Computed values

B1 ScN, (001) slab, 6.8 Å thin film
functional: PBEsol
E_vac − E_CBM: 3.47 eV

α-V2O5 [Pmmn], 2D form, 2L
functional: r²SCAN+rVV10
E_vac − E_CBM: 6.88 eV
experiment: V2O5 (Pmmn): electron affinity 6.46 eV

monoclinic Mo2Te3S [Cm], 2D form, 2L
functional: HSE06@PBE
remark: doubtful
E_vac − E_CBM: 3.31 eV

CsCNS [Pnma], (100) surface, 8.2 Å film
functional: r²SCAN
E_vac − E_CBM: 0.93 eV

trigonal LaLuO3 [P3m1], (11-20) slab, 5.6 Å thin film
functional: HSE06@PBE
E_vac − E_CBM: 1.29 eV

orthorhombic SnSiO4 [C222_1], (110) slab, 15.8 Å thin film
functional: PBE
E_vac − E_CBM: 5.70 eV

monoclinic WMoS4 [C2/m], 2D form, 2L
functional: LDA
E_vac − E_CBM: 4.43 eV

rock-salt RbCl, (001) slab, 6.5 Å thin film
functional: PBE
E_vac − E_CBM: 1.17 eV
experiment: RbCl (Fm-3m): electron affinity 0.5 eV (film, photoelectric yield with synchrotron radiation)

elpasolite (K2NaAlF6), (110) slab, 5.7 Å thin film
functional: r²SCAN
E_vac − E_CBM: 1.41 eV

orthorhombic SnSi5 [Imm2], (010) slab, H-capped slab of thickness 17.8 Å
functional: HSE06@PBE
E_vac − E_CBM: 3.45 eV

GeSb2Te4, neutral Te on the Ge site (Te_{Ge}) in a sheet, 28 atoms/cell
functional: PBEsol
remark: doubtful
E_vac − E_CBM: 4.18 eV

monoclinic SnGeSSe3 [Pm], 2D form, 1 monolayer
functional: LDA
remark: doubtful
E_vac − E_CBM: 5.77 eV

rhombohedral PbCdTe2 [R3m], 2D form, 1 monolayer
functional: PBE+D3(BJ)
remark: doubtful
E_vac − E_CBM: 4.33 eV

GeO2, (0001) film, about 10 Å thick
functional: r²SCAN+D3(BJ)
E_vac − E_CBM: 4.86 eV

rhombohedral YAlO3 [R-3c], (11-20) slab, 10.5 Å thin film
functional: PBEsol
E_vac − E_CBM: 2.48 eV

alpha-Ga2O3 [R-3c], (0001) surface, 6.8 Å film
functional: PBE
E_vac − E_CBM: 4.23 eV
experiment: Ga2O3 (C2/m): electron affinity 4 eV

trigonal VSeTe [P-3m1], 2D form, 1 monolayer
functional: PBE+D3(BJ)
remark: doubtful
E_vac − E_CBM: 5.24 eV

W2S3Se [Cm], sheet, 3 layers
functional: PBE
remark: doubtful
E_vac − E_CBM: 4.86 eV

wurtzite HgTe, (10-10) slab, 4.0 Å thin film
functional: PBE
E_vac − E_CBM: 4.17 eV
experiment: HgTe (F-43m): electron affinity 5.5 eV

tetragonal Al5P3Sb2 [I-4m2], (100) slab, 4.1 Å thin film
functional: PBE
E_vac − E_CBM: 3.90 eV

monoclinic BiSbTe3 [C2/m], 2D form, 2L
functional: HSE06
E_vac − E_CBM: 4.25 eV

trigonal Sn3GeSe8 [P-3m1], 2D form, 2L
functional: LDA
E_vac − E_CBM: 5.93 eV

ferroelectric LiNbO3, (11-20) slab, 10.3 Å thin film
functional: HSE06@PBE
E_vac − E_CBM: 3.09 eV
experiment: LiNbO3 (R3c): electron affinity 1.5 eV

orthorhombic BaI2 [Pnma], (010) slab, 5.4 Å thin film
functional: HSE06@PBE
E_vac − E_CBM: 2.20 eV